compound & space group & case & method & remark & result & lab value \\
\hline
ordered Ga₀.₅Al₀.₅As₀.₅P₀.₅ & Pm, no. 6 & uniaxial [010] strain of -3% & GLLB-SC & - & electron band mass 0.32 mₑ & - \\
BaSnO₂S & P4/mmm, no. 123 & pressurized to 4 GPa & PBE+D3 & - & volume 17.8 A^3/atom & - \\
B2 TiNi & - & - & DFT-LDA & - & density of states within about 0.2 eV of the Fermi energy 1.398 states/eV per atom; mean carrier speed at the Fermi energy 3.392 10⁵ m/s & - \\
ordered PbZr₀.₅Ti₀.₅O₃ & P4mm, no. 99 & uniaxial [001] strain of -2% & GGA-PBE & doubtful & static dielectric constant κ 108.5 & PbZr0.5Ti0.5O3 (tetragonal perovskite, mainly c-axis oriented, slight rhombohedral content, P4mm): static permittivity = 250 (film, along c, 300 K, LCR meter) \\
ordered Hg₀.₂₅Zn₀.₇₅S₀.₅Se₀.₅ & Cm, no. 8 & - & MACE-MPA-0 (machine-learned potential) & - & volume 23.5 A^3/atom & - \\
In₅GaSe₅S & P3m1, no. 156 & uniaxial [11̄00] strain of -1.5% & SevenNet-l3i5+D3(BJ) (machine-learned potential) & - & volume 28.1 A^3/atom & - \\
Cr₃SnO₈ & C2/m, no. 12 & pressurized to 9 GPa & RPBE & - & magnetization M 0.50 Bohr magnetons per atom & - \\
MnFe2Ni5 & C222 & +2% biaxial strain in the (001) plane & GGA-PBEsol & - & volume 11.2 A^3/atom & - \\
Cu₂Cd₂N & P4/mmm, no. 123 & pressurized to 6 GPa & r2SCAN meta-GGA & doubtful & c-axis lattice parameter 4.928 angstrom & - \\
Ge₂Si & C2/m, no. 12 & (010) plane strained biaxially by +1% & GGA-PBEsol & - & volume 22.3 A^3/atom & - \\
rock-salt InN & - & - & GGA-PBEsol & without LO-TO splitting & highest Γ-point phonon frequency 274 1/cm & InN (F-43m): highest zone-centre phonon = 457 cm⁻¹ (film, Raman scattering) \\
Ti₂O₃ & R3̄c, no. 167 & pressurized to 15 GPa & PBE+rVV10L+U & - & density of states at the Fermi level 0.113 states/eV per atom & - \\